compound & symmetry & system & theory & remark & result & experiment \\
\hline
AlPt8 & I4/mmm & -3% uniaxial strain along [001], other dimensions held & r2SCAN & - & nearest-neighbor distance averaged over all atoms 2.701 angstrom; shortest Pt–neighbor distance in the first coordination shell 2.690 angstrom; first-shell Pt bond distance (max.) 2.834 angstrom & - \\
IrCoW2 & Pmma & -0.75% biaxial strain in the (010) plane & r2SCAN & - & mean atomic volume 13.9 A^3/atom & - \\
In3RbI4 & Cmmm & - & PBEsol & - & formation energy from the elements -0.80 eV per atom & - \\
magnesium hexafluorozirconate (MgZrF6) & P4/mmm & +0.8% biaxial strain in the (001) plane & SevenNet-0 (machine-learned potential) & - & strain energy 1.554 meV atom⁻¹; average in-plane stress (σ_xx + σ_yy)/2 (tensile > 0) 1.799 GPa & - \\
tetragonal thallium monosulfide & I4/mcm & - & r2SCAN & - & mean atomic volume 26.7 A^3/atom & volume = 25.76 Å³/atom (diffraction) \\
Al4As3Sb & I212121 & - & vdW-DF3-opt2 & - & conduction-band effective mass 0.34 m_0 & - \\
LiGe2As3 & Imm2 & - & mBEEF & doubtful: it includes the strain energy of another functional's geometry & formation energy from the elements -0.23 eV per atom & - \\
CuCo3Ru & R3m & - & r2SCAN & doubtful: it includes the strain energy of another functional's geometry & formation energy from the elements 0.16 eV per atom & - \\
Zn2HgMg2Te5 & R3m & - & PBEsol & - & conduction-band effective mass 0.07 m_0 & - \\
ZnIn2S2TeSe & P1 & - & rMS-RPBEl & - & computed E_g (direct) 1.356 eV & - \\
nickel monosilicide (NiSi) & Pmmn & +2.4% shear strain between [100] and [001] & LAK & - & DOS near E_F (about ±0.2 eV) 0.255 states/eV per atom; average Fermi velocity 6.099 10⁵ m/s & - \\
2H-WTe2 & P63/mmc & -1.5% uniaxial strain along [11-20] & rev-vdW-DF2 & doubtful & lowest photon energy hν with α ≥ 10 μm⁻¹ 1.371 eV & - \\
NpSO5 & - & sheet & PBEsol & - & average two-dimensional elastic modulus E_2D 41.55 N/m; maximum spin magnetic moment on a single atom 0.766 Bohr magnetons & - \\
Zn3CoLa & Pm-3m & at 15 GPa & PET-OMat-S (machine-learned potential) & - & mean atomic volume 17.2 A^3/atom & - \\
anatase TiO2 & I41/amd & +2% biaxial strain in the (001) plane & GFN1-xTB (tight binding) & - & strain energy 5.271 meV atom⁻¹; average in-plane stress (σ_xx + σ_yy)/2 (tensile > 0) 4.094 GPa & - \\
Fe3Al & Fm-3m & +1.5% uniaxial strain along [110] & LDA & - & mean atomic volume 10.9 A^3/atom & - \\
bismuth oxyselenide (Bi2O2Se) & I4/mmm & - & HSE06 & - & computed E_g (direct) 2.206 eV; m_h* (harmonic average over directions) 0.461 m_0 & hole mass = 2.41 m_e (single crystal, longitudinal, ARPES) \\
Mo3VSe7Te & P3m1 & - & r2SCAN+D3(BJ) & - & net magnetization 0.08 Bohr magnetons per atom & - \\
alpha-Bi2SeO5 & - & +5.4% shear strain between [001] and [100] & HSE06+D3(BJ) & - & computed bandgap energy 4.10 eV & - \\
In3Al2Ga2N2As5 & Cm & - & PET-OMat-S (machine-learned potential) & - & lowest optical phonon frequency at Γ (imaginary shown as negative) 54.87 cm⁻¹ & - \\
Sb2Si3S9 & P63/m & +1% biaxial strain in the (0001) plane & r2SCAN+D3(BJ) & - & ε_zz (z normal to the (0001) plane) -0.895 % & - \\
Pd4MnSc3 & P4/mmm & - & MACE-MPA-0 (machine-learned potential) & - & formation energy from the elements -0.61 eV per atom & - \\
Y6C2N & C2/m & - & r2SCAN & - & unit-cell parameter a 15.88 angstrom; b-axis lattice constant 3.587 angstrom; cell length c 7.310 angstrom; theoretical density 4.721 g/cc; nearest-neighbor distance averaged over all atoms 2.451 angstrom; interaxial angle β in the conventional cell 105.0 degrees & - \\
NbSi2O6 & P-31m & +1.5% uniaxial strain along [0001] & PBEsol+SOC & - & DOS near E_F (about ±0.2 eV) 0.603 states/eV per atom & - \\
Pt2Sn2TiSe10 & P3m1 & +2.4% uniaxial strain along [1-100], other dimensions held & rev-vdW-DF2 & - & strain energy 4.796 meV atom⁻¹; tension-positive uniaxial stress 2.786 GPa & - \\
Bi2SrO4 & R-3m & - & LDA & - & mean atomic volume 18.4 A^3/atom & - \\
FeSm2Ge4 & Amm2 & - & HSE06 & - & net magnetization 1.93 Bohr magnetons per atom & - \\
MnAu5Sb & P4/mmm & - & LDA & - & formation energy from the elements 0.09 eV per atom & - \\
Zn2PtO4 & Cmmm & - & r2SCAN & - & mean atomic volume 11.5 A^3/atom & - \\
C2H12Ga2N2 & P21/c & at 2 GPa & r2SCAN+D4 & - & conduction-band effective mass 1.43 m_0 & - \\
GdSb2O4Cl & P4/mmm & - & N12 & - & formation energy from the elements -2.02 eV per atom & - \\
MoTiGe & Pnma & +1% uniaxial strain along [010] & PBEsol & - & mean atomic volume 15.5 A^3/atom & - \\